Simulation summary

crystal & symmetry & theory & remark & incompressibility [GPa] & experiment \\
\hline
Ti2AlC MAX phase & #194 & rev-vdW-DF2 & - & 141 & bulk modulus = 139.6 GPa (polycrystal, 298 K, resonant ultrasound spectroscopy) \\
rock-salt sodium bromide & #225 & hybrid DFT (HSE06) & - & 20 & bulk modulus = 20.4 GPa (shock wave) \\
YNi2B2C & I4/mmm & PET-MAD, Reuss's bound at 300 K, on a structure that the potential relaxed and DFT didn't & - & 172 & bulk modulus = 180 GPa (body-centred tetragonal borocarbide, single crystal, resonant ultrasound spectroscopy) \\
dicalcium cuprate (Ca2CuO3) & #71 & RPBE & - & 99 & - \\
zinc-blende cuprous bromide & - & PBEsol, Reuss's bound at 300 K, on the crystal relaxed again in that & - & 52 & bulk modulus = 36.6 GPa (powder, high-pressure neutron diffraction) \\
Co3Al2Si3O12 & #230 & HSE06+D3 & D3 may have made this false; near a switch in D3 & 193 & - \\
rock-salt ytterbium monotelluride & - & vdW-DF-cx & - & 46 & bulk modulus = 46 GPa (298 K) \\
NdScO3 & Pnma & hybrid DFT (HSE06) & - & 174 & - \\
corundum-type chromium(III) oxide & - & revPBE+D3 & - & 210 & bulk modulus = 231 GPa (eskolaite, corundum type, 300 K) \\
filled skutterudite CeOs4P12 & - & RPBE & - & 168 & bulk modulus = 150 GPa (filled skutterudite, LaFe4P12 type, x-ray diffraction) \\
rhombohedral praseodymium aluminate & - & vdW-DF-cx & - & 199 & - \\
1T-VSe2 & P-3m1 & optB86b-vdW & - & 41 & bulk modulus = 46.5 GPa (1T trigonal, 300 K, high-pressure powder x-ray diffraction) \\
zinc-blende indium(III) phosphide & #216 & r2SCANh & - & 71 & bulk modulus = 71 GPa (from measured elastic constants) \\
Cs2W3O9(TeO3) & #173 & LDA, Reuss's bound, as under hydrostatic pressure & - & 58 & - \\
Gd3Ga5O12 garnet & - & optB88-vdW & - & 159 & bulk modulus = 173.02 GPa (garnet, single crystal, 293 K, Hill average of single-crystal constants, adiabatic, ultrasonic pulse) \\
CeNiC2 & #38 & BLYP, Reuss's bound, as under hydrostatic pressure & - & 111 & - \\
rock-salt KBr & Fm-3m & DFT (r2SCAN) & - & 16 & bulk modulus = 14.8 GPa \\
terbium tetraboride (TbB4) & #127 & DFT (LDA) & - & 198 & bulk modulus = 176.1 GPa (powder, 295 K, diamond-cell XRD to 10 GPa) \\
epsilon-iron monosilicide & #198 & HSE06+D3 & - & 181 & bulk modulus = 173 GPa (B20, ultrasonic spectroscopy) \\
PbFeO(BO3) & #62 & r2SCAN+U, Reuss's bound, as under hydrostatic pressure & - & 60 & - \\
Cr2GeC MAX phase & P63/mmc & DFT (r2SCAN) & - & 93 & bulk modulus = 169 GPa (anvil cell compression) \\
ferric oxychloride (FeOCl) & #59 & DFT (r2SCAN) & - & 33 & bulk modulus = 45 GPa (FeOCl type, 6 K, XRD equation of state) \\
gray As & R-3m & r2SCAN+D4, Reuss's bound, as under hydrostatic pressure & - & 22 & bulk modulus = 59 GPa \\
chalcopyrite CuAlS2 & I-42d & rVV10 & - & 80 & bulk modulus = 94 GPa (chalcopyrite) \\
zinc-blende gallium antimonide & #216 & DFT (r2SCAN) & - & 53 & bulk modulus = 57.4 GPa (single crystal, 302 K, from single-crystal elastic constants) \\
hcp hafnium & - & revPBE & - & 103 & bulk modulus = 109 GPa (hcp) \\
sodium bromate (NaBrO3) & #198 & r2SCAN+D4 & - & 35 & bulk modulus = 30.9 GPa (single crystal, 298 K, from single-crystal elastic constants) \\
CaWO4 & I41/a & PET-OMat, Reuss's bound at 300 K, on a structure that the potential relaxed and DFT didn't & - & 65 & bulk modulus = 80.54 GPa (tetragonal, 293 K, Hill average of measured adiabatic single-crystal elastic constants) \\
Y-123 (Ba2YCu3O7) & #47 & r2SCAN, Reuss's bound, as under hydrostatic pressure & - & 121 & bulk modulus = 114.8 GPa (single crystal, high-pressure X-ray diffraction) \\
cubic chromium mononitride & - & PBE+U & - & 240 & bulk modulus = 257 GPa (powder, 300 K, synchrotron X-ray diffraction in a large-volume press) \\
orthorhombic perovskite NaOsO3 & - & PBE0 & - & 171 & bulk modulus = 152 GPa (orthorhombic perovskite, synchrotron XRD compression to 41 GPa) \\
zircon-type holmium orthophosphate & - & PBEsol, Reuss's bound at 300 K, on the crystal relaxed again in that & - & 144 & bulk modulus = 152 GPa (zircon, single crystal, 300 K, high-pressure single-crystal XRD) \\